Simulation summary

We ran r²SCAN on trigonal In3Ni2 [P-3m1] (+2.4% uniaxial strain along [0001]) and found that its a-axis length is 4.353 angstrom, its c is 5.444 angstrom, its calculated density is 8.586 g/cm3, its average nearest-neighbor distance is 2.653 angstrom, its shortest In–neighbor distance in the first coordination shell is 2.630 angstrom and its longest In bond length in the first coordination shell is 3.160 angstrom. Experimentally, unstrained In3Ni2 (δ', D5_13, P-3m1) has a = 4.39, c = 5.3 Å.
We ran HSE06 on orthorhombic MgSiSr [Pnma] (-1% uniaxial strain along [100]) and found that its a-axis length is 7.725 angstrom, its length of lattice vector b is 4.589 angstrom, its c is 8.493 angstrom, its calculated density is 3.088 g/cm3, its average nearest-neighbor distance is 2.936 angstrom and its shortest Mg–neighbor distance in the first coordination shell is 2.787 angstrom.
When wurtzite CdSe [P6_3mc] (+1.2% uniaxial strain along [1-100]) is calculated with HSE06, the a-axis length is 4.381 angstrom, the c is 7.067 angstrom, the calculated density is 5.459 g/cm3, the average nearest-neighbor distance is 2.662 angstrom, the shortest Cd–neighbor distance in the first coordination shell is 2.662 angstrom and the longest Cd bond length in the first coordination shell is 2.667 angstrom. As measured, unstrained CdSe (cadmoselite, wurtzite type, P63mc) has a density of 5.66 g/cm³ (X-ray density). As measured, unstrained CdSe (hexagonal, P63mc) has a = 4.299, c = 7.01 Å.
We ran r2SCAN+rVV10 on monoclinic GePdS2Se [C2/m] (+1.5% biaxial strain in the (010) plane) and found that its a-axis length is 14.54 angstrom, its length of lattice vector b is 3.492 angstrom, its c is 9.503 angstrom, its calculated density is 4.651 g/cm3, its average nearest-neighbor distance is 2.287 angstrom and its shortest Se–neighbor distance in the first coordination shell is 2.384 angstrom.
When orthorhombic GeN4SnZn2 [Pmn2_1] is calculated with HSE06, the a-axis length is 6.483 angstrom, the length of lattice vector b is 5.720 angstrom, the c is 5.332 angstrom, the calculated density is 6.350 g/cm3, the average nearest-neighbor distance is 1.929 angstrom and the shortest Zn–neighbor distance in the first coordination shell is 2.037 angstrom.
When monoclinic AgLaSe3Sr [C2/m] is calculated with HSE06, the a-axis length is 18.82 angstrom, the length of lattice vector b is 4.248 angstrom, the c is 8.720 angstrom, the calculated density is 5.611 g/cm3, the average nearest-neighbor distance is 2.889 angstrom and the conventional unit cell angle β is 104.1 degrees.
We ran r²SCAN on orthorhombic AlCa2Ir2 [Immm] (-1.5% uniaxial strain along [001]) and found that its a-axis length is 3.979 angstrom, its length of lattice vector b is 5.711 angstrom, its c is 8.934 angstrom, its calculated density is 8.041 g/cm3, its average nearest-neighbor distance is 2.713 angstrom and its shortest Ir–neighbor distance in the first coordination shell is 2.522 angstrom.
We ran PBE+U on monoclinic Co3Fe2O8Ru [Cm] and found that its a-axis length is 10.37 angstrom, its length of lattice vector b is 6.003 angstrom, its c is 6.012 angstrom and its conventional unit cell angle β is 124.3 degrees.
When monoclinic AlAs2In2P [Pm] is calculated with r²SCAN, the a-axis length is 7.211 angstrom, the length of lattice vector b is 4.166 angstrom, the c is 10.23 angstrom, the calculated density is 4.729 g/cm3, the average nearest-neighbor distance is 2.502 angstrom and the conventional unit cell angle β is 90.04 degrees.
When thortveitite-type In2O7Si2 (+1% uniaxial strain along [001]) is calculated with PBEsol, the a-axis length is 6.617 angstrom, the length of lattice vector b is 8.622 angstrom, the c is 4.779 angstrom, the calculated density is 4.967 g/cm3, the average nearest-neighbor distance is 1.725 angstrom and the shortest Si–neighbor distance in the first coordination shell is 1.621 angstrom. In experiments on In2O7Si2 (C2/m), a = 6.626, b = 8.604, c = 4.707 Å (single crystal, 300 K, single-crystal X-ray diffraction, on the paper's own axes). In experiments on unstrained In2O7Si2 (C2/m), the density is 5112 kg/m³, or 5.112 g/cm³.
When orthorhombic Cl3Cs2F2Zn [Amm2] (+1% uniaxial strain along [010]) is calculated with r²SCAN, the a-axis length is 4.280 angstrom, the length of lattice vector b is 9.532 angstrom, the c is 10.77 angstrom, the calculated density is 3.593 g/cm3, the average nearest-neighbor distance is 2.398 angstrom and the shortest Zn–neighbor distance in the first coordination shell is 1.936 angstrom.
We ran r²SCAN on LaCuO3 [R-3c] and found that its a-axis length is 5.493 angstrom, its c is 13.17 angstrom, its calculated density is 7.250 g/cm3, its average nearest-neighbor distance is 2.053 angstrom, its shortest La–neighbor distance in the first coordination shell is 2.472 angstrom and its longest La bond length in the first coordination shell is 2.722 angstrom. Experimentally, it has a = 5.499, c = 13.217 Å (diffraction).
When Ag2Au3In [C2] is calculated with PBEsol, the a-axis length is 8.780 angstrom, the length of lattice vector b is 5.024 angstrom, the c is 5.542 angstrom, the calculated density is 14.61 g/cm3, the average nearest-neighbor distance is 2.875 angstrom and the conventional unit cell angle β is 121.1 degrees.
When C6Cl2N2S4 [P21/c] is calculated with HSE06+D3, the a-axis length is 3.983 angstrom, the length of lattice vector b is 8.104 angstrom, the c is 15.63 angstrom, the calculated density is 1.984 g/cm3, the average nearest-neighbor distance is 1.481 angstrom and the conventional unit cell angle β is 96.69 degrees. Measurements on it find a = 3.85, b = 7.958, c = 15.528 Å (293 K, X-ray diffraction, on the paper's own axes).
We ran r2SCAN+rVV10 on TlF [Pbcm] and found that its a-axis length is 6.046 angstrom, its length of lattice vector b is 5.346 angstrom, its c is 5.046 angstrom, its calculated density is 9.097 g/cm3, its average nearest-neighbor distance is 2.434 angstrom and its shortest interatomic distance involving Tl is 2.434 angstrom. Measurements on it find a = 6.096, b = 5.489, c = 5.183 Å (diffraction, on the paper's own axes) and a density of 8.23 g/cm³ (277 K).
When orthorhombic BaIrO2 [Cmcm] (-1% biaxial strain in the (010) plane) is calculated with r²SCAN, the a-axis length is 5.629 angstrom, the length of lattice vector b is 9.476 angstrom, the c is 5.104 angstrom, the calculated density is 8.821 g/cm3, the average nearest-neighbor distance is 2.205 angstrom and the shortest O–neighbor distance in the first coordination shell is 2.027 angstrom.